Pb2SnSTe2 (I4/mmm), at 4.5 GPa by MS-PBEl (remark: doubtful: the gap is so narrow that the bands may be crossed or inverted) → computed lowest direct band-gap energy E_dir 0.019 eV
SbSeBr (#156) by DFT (LDA) → computed lowest direct band-gap energy E_dir 0.737 eV
rhombohedral Lu6MoO12 by HSE12 → computed lowest direct band-gap energy E_dir 4.144 eV
InGa4As3Sb2 (#44) by DFT-HSE06 → computed lowest direct band-gap energy E_dir 0.477 eV
Y3NbO7 (#62) by DFT-HSE06 → computed lowest direct band-gap energy E_dir 4.628 eV, Voigt–Reuss–Hill shear modulus 80.17 GPa, aggregate Young's modulus Y (VRH) 201.6 GPa, Hill-averaged Poisson ratio 0.257, aggregate compressional wave velocity VP 6.738 km s⁻¹, polycrystalline shear wave velocity 3.852 km s⁻¹ [experimental value: Y3NbO7 (Fm-3m): Young's modulus = 236 GPa]
scheelite-type LuVO4 (#88), -3.6% biaxial strain in the (110) plane by B1WC → computed lowest direct band-gap energy E_dir 3.721 eV [experimental value: unstrained LuVO4 (I41/amd): band gap = 3.8 eV (single crystal)]
InAl3P4 (Amm2) by evGW0@PBEsol → computed lowest direct band-gap energy E_dir 2.146 eV
CdBH5 (#15), -1% biaxial strain in the (001) plane by DD-PBE0 → computed lowest direct band-gap energy E_dir 4.337 eV
In2GaAlSb4 (#38) by DFT-r2SCAN → computed lowest direct band-gap energy E_dir 0.230 eV
AuSbS2 (#62), at 3 GPa by DFT-HSE06 → computed lowest direct band-gap energy E_dir 1.540 eV, optical transition energy (median) 4.242 eV
HfOI2 (#160), at 1 GPa by HSE06+D3 → computed lowest direct band-gap energy E_dir 1.874 eV, optical transition energy (median) 6.384 eV
Fr3RbNa2BiAs (#156), on the lattice of Cs3RbNa2BiAs by HSE12s → computed lowest direct band-gap energy E_dir 0.383 eV
AgInGeS4 (I-4) by DFT-r2SCAN → computed lowest direct band-gap energy E_dir 2.164 eV
PbCd3SeTe3 (#25), +1% biaxial strain in the (001) plane, other dimensions held by DFT-HSE06 → computed lowest direct band-gap energy E_dir 2.179 eV, strain-induced change in total energy 1.370 meV atom⁻¹, avg. in-plane stress (+ = tension) 0.744 GPa
Ga4Al3Sb2As5 (Imm2) by DFT-HSE06 → computed lowest direct band-gap energy E_dir 1.159 eV
SrMoS4 (#141) by DFT-HSE06 → computed lowest direct band-gap energy E_dir 1.886 eV, hole effective mass mh* harmonically averaged over directions 1.910 m_0
ilmenite-type ZnGeO3 (R-3) by DFT-HSE06 → computed lowest direct band-gap energy E_dir 4.607 eV, hole effective mass mh* harmonically averaged over directions 1.990 m_0
NaBeAs (#194) by DFT-HSE06 → computed lowest direct band-gap energy E_dir 2.189 eV
tetragonal LaVO4 (I41/amd) by DD-RSH-CAM → computed lowest direct band-gap energy E_dir 6.226 eV
Bi2O2Se (#139), -2.4% uniaxial strain along [100] by DFT-HSE06 → computed lowest direct band-gap energy E_dir 2.108 eV, hole effective mass mh* harmonically averaged over directions 0.447 m_0, strain-induced change in total energy 4.663 meV atom⁻¹, uniaxial normal stress (compression negative) -3.254 GPa [experimental value: unstrained Bi2O2Se (I4/mmm): hole mass = 0.3 m_e (single crystal, transverse, ARPES)]
delafossite ScCuO2 (#166), +4.5% biaxial strain in the (0001) plane by DFT-HSE06 → computed lowest direct band-gap energy E_dir 3.669 eV, strain-induced change in total energy 35.38 meV atom⁻¹, avg. in-plane stress (+ = tension) 9.565 GPa [experimental value: unstrained ScCuO2 (3-layer polytype, R-3m): optical gap = 3.88 eV (powder, UV-vis absorption spectra)]
tausonite (SrTiO3), -1.2% biaxial strain in the (111) plane by DFT-HSE06 → computed lowest direct band-gap energy E_dir 3.684 eV [experimental value: unstrained SrTiO3 (perovskite, Pm-3m): smallest direct gap = 3.75 eV (ellipsometry)]
Ga3Al3Sb2PAs3 (#8) by GW (G0W0@r2SCAN) → computed lowest direct band-gap energy E_dir 1.863 eV
CsKInBi (#160), at 2 GPa by HSE12s → computed lowest direct band-gap energy E_dir 1.042 eV
ZrSi3O8 (#65) by QSGW → computed lowest direct band-gap energy E_dir 6.389 eV
As2SSe2 (#166), at 8 GPa by N12-SX → computed lowest direct band-gap energy E_dir 0.355 eV
CuAuAl2Se4 (I-4), at 2 GPa by PBE0 → computed lowest direct band-gap energy E_dir 2.530 eV
Ge2SeTe (P21/m), +2.25% shear strain between [100] and [010] by HSE06@PBE (remark: doubtful: the k-points may have missed a band edge, or a crossing of bands) → computed lowest direct band-gap energy E_dir 0.482 eV
TiO2-B, +4.5% shear strain between [001] and [010] by DFT-HSE06 → computed lowest direct band-gap energy E_dir 4.640 eV, strain-induced change in total energy 4.969 meV atom⁻¹, τ_shear 3.000 GPa [experimental value: unstrained TiO2 (anatase, I41/amd): smallest direct gap = 3.98 eV (experiment quoted from earlier work)]
C10H18Br2N4S2Sn (P-1), at 3 GPa by HSE06+D3(BJ) → computed lowest direct band-gap energy E_dir 4.600 eV
HgPbSe2 (P-4m2) by r2SCAN50 → computed lowest direct band-gap energy E_dir 3.099 eV
chalcopyrite CuInS2 (#122), at 3 GPa by DFT-r2SCAN → computed lowest direct band-gap energy E_dir 0.507 eV [experimental value: CuInS2 (chalcopyrite, I-42d) at ambient pressure: band gap = 1.54 eV]